Calculated properties

3R delafossite YCuO₂ by r2SCAN meta-GGA → direction-averaged CLTE at room temperature (full QHA with r2SCAN) 2.4 ppm/K, percentage of the positive CTE contribution offset by negative-Grüneisen modes at room temperature (r2SCAN) 58 %
Cs₃Fe₂F₉ (P6₃/mmc, no. 194) by r2SCAN+U → formation energy -2.9 eV per atom
Ba₃Ir₄Ga₄ (I-43m, no. 217) by HSE06 hybrid DFT → HSE06 bulk modulus 96 GPa, G_HSE06 37 GPa, E (HSE06) 97.6 GPa
GdCuO₃ (R-3c, no. 167) by r2SCAN+U → density 8.21 g/cc, E_compound − E_competing phases 85 meV per atom
Hf₂Zr₂O (P-3, no. 147) by r2SCAN meta-GGA → volume per atom 19 Å³/atom
Mg₂VO₃ (C2/m, no. 12) by r2SCAN+U → B_0 173 GPa
RbBaI₃ (R-3, no. 148) by r2SCAN meta-GGA → volume per atom 56 Å³/atom
BeGaPSe (R3m), (11-20) surface by r2SCAN meta-GGA → ionization potential (IP) 5.8 eV
TbRhO3 (Pnma), (111) surface by r2SCAN+U (remark: may be polar) → surface energy 2.0 J m-2
Tc₃Os (P6₃/mmc, no. 194) by r2SCAN meta-GGA → volume per atom 14 Å³/atom
Ruddlesden-Popper Sr₃Fe₂O₇ by r2SCAN+DMFT at 600 K → magnetic-ion PDOS normalized to the total DOS at the poorer DMFT gap edge (0 when the gap is absent or determined by a wide band) 0.00 %
C₂Cl₄F₂ (C2/m, no. 12) by HSE06 hybrid DFT → calculated E_gap 6.4 eV
BaNi₂(AsO₄)₂ (R-3, no. 148) by r2SCAN+U → volume per atom 13 Å³/atom; vs measured: volume = 12.82 Å³/atom (diffraction)
Ca2Zr3O8 (C2/m), ion: Ca, by: vacancy, directions: 1 by a search for hops corrected in HSE06 (with a learned potential, which alone relaxed some or all structures) → HSE06 hybrid-functional diffusion barrier of calcium vacancies along the easiest route 1.22 eV
PdCr₂O₆ (P4₂/mnm, no. 136), double counting: following, bands: pbesol, kelvin: 600 by PBEsol+DMFT at 600 K → magnetic-ion PDOS normalized to the total DOS at the poorer DMFT gap edge (0 when the gap is absent or determined by a wide band) 0.00 %
NaAsTe₂ (C2/c, no. 15) by diffusion Monte Carlo on cohesion (with LDA's fixed nodes) → E_coh (DMC) 2.59 eV per atom